First-principles data

BaO [P-6m2, No. 187] | DFT-r2SCAN | elastic shear modulus 20 GPa | E-modulus 56 GPa [experimental value: BaO (Fm-3m): shear modulus 35.4 GPa]
CaTi6O12 [C2/m] | DFT-r2SCAN | incompressibility 178 GPa
KTaW2Te3 [P21/m], (10-1) surface | r²SCAN+rVV10 | γ_surf 0.28 J/m^2
Ti3AlB4 [P6_3/mmc, No. 194] | DFT-r2SCAN | ΔH_f -0.94 eV/atom